Task: estimate the GGA-PBEsol result for Ga3AlP3As (R3m) (-1.5% biaxial strain in the (11-20) plane).
Answer: harmonic average of the effective mass of holes over crystal directions 0.242 m_e, energy relative to the unstrained structure 5.386 meV/atom and average in-plane stress (σxx + σyy)/2 (tensile > 0) -2.688 GPa

Q: What does GGA-PBEsol give for Ga3NPAs (No. 8)?
A: The minimum distance from Ga to its nearest neighbors is 1.955 angstrom and the d_max from Ga to its first coordination shell is 2.431 angstrom.

Q: What does GGA-PBE give for TiV2TaO8 (Pm) (on the lattice of TiNb2TaO8)?
A: The avg. NN distance rNN is 1.942 angstrom and the avg. NN distance at the V site (6 neighbors) is 2.037 angstrom.

Q: What does GGA-PBEsol give for ordered V3Ge0.5Si0.5 (No. 200)?
A: The density of states within about 0.2 eV of the Fermi energy is 1.395 states/eV per atom.

Q: What does GGA-PBEsol give for a free-standing 2D crystal of HfSe2 (remark: without LO-TO splitting)?
A: The highest Γ-point phonon frequency is 226 cm^-1.

Q: What does GGA-PBEsol give for PtCoNi2Si4 (Pm)?
A: The density is 8.048 g/cm^3, the avg. NN distance rNN is 2.284 angstrom, the unit-cell edge length a is 5.179 angstrom, the length of lattice vector b is 3.380 angstrom, the c is 5.702 angstrom and the β (conventional cell) is 90.44 °.

Task: estimate the GGA-PBEsol result for GaAlNSb (No. 156).
Answer: density of states within about 0.2 eV of the Fermi energy 0.241 states/eV per atom

Q: What does MACE-MPA-0 (machine-learned potential) give for Mg5STe4 (R3m) (remark: without LO-TO splitting)?
A: The highest Γ-point phonon frequency is 342 cm^-1.

Experimentally, CsCl (Fm-3m) at ambient pressure has a volume of 43.24 Å³/atom (diffraction).
Q: What does r²SCAN give for NaCl-type CsCl (under an applied pressure of 2 GPa)?
A: The volume per atom is 39 Å³ per atom.

Experimentally, TiS2 (P-3m1) has a band gap of 0.2 eV (approximate, degenerate semiconductor).
Task: estimate the r2SCAN+D3(BJ) result for TiS2 (No. 186).
Answer: calculated band-gap energy 0.2 eV

Q: What does GGA-PBE give for InN (F-43m) (+3% uniaxial strain along [110])?
A: The energy relative to the unstrained structure is 6.044 meV/atom and the uniaxial stress (tension positive) is 3.929 GPa.

Task: estimate the AM05 result for TiTa5Ru6 (No. 10) (-3% (010) biaxial strain, out-of-plane dimension fixed).
Answer: density of states within about 0.4 eV of the Fermi energy 0.579 states/eV per atom

Q: What does rVV10 give for rock-salt NiO (remark: not the ground state)?
A: The net magnetization is 0.9 μB per atom.

Q: What does rev-vdW-DF2 give for GeTe (No. 216)?
A: The energy relative to the rock-salt phase is 310.2 meV/atom.

Q: What does GGA-PBE give for ordered Zr0.5Hf0.5O2 (No. 115) (under an applied pressure of 9 GPa)?
A: The electron band mass is 0.83 m_e.

When Nb2O5 (P2/m) is measured, a = 21.08, b = 3.83, c = 19.33 Å (298 K, powder X-ray diffraction, on the paper's own axes) and the density is 4.55 g/cm³ (H-Nb2O5).
Q: What does GGA-PBEsol give for Nb2O5 (No. 10)?
A: The unit-cell edge length a is 3.836 angstrom, the length of lattice vector b is 3.848 angstrom, the c is 6.748 angstrom, the density is 4.590 g/cm^3, the avg. NN distance rNN is 1.920 angstrom and the β (conventional cell) is 105.1 °.